First-principles data

PET-MAD-S 1.6 (machine-learned potential) gives WHfO4 [I-4m2] (at 5 GPa) a volume of 12.3 Å³ per atom.

CHGNet 0.3.0 (machine-learned potential) gives RuCoCuAl₃ [No. 38] a volume of 12.8 Å³ per atom.

r2SCAN+rVV10 predicts that B2 TiPt [Pm-3m] has a volume of 15.6 Å³ per atom. Measurements on TiPt (Pm-3m) find a volume of 16.26 Å³/atom (diffraction).

PET-MAD-S 1.6+D3(BJ) (machine-learned potential) predicts that Sb₄SSe₃I₄ [No. 6] has a volume of 31.5 Å³ per atom.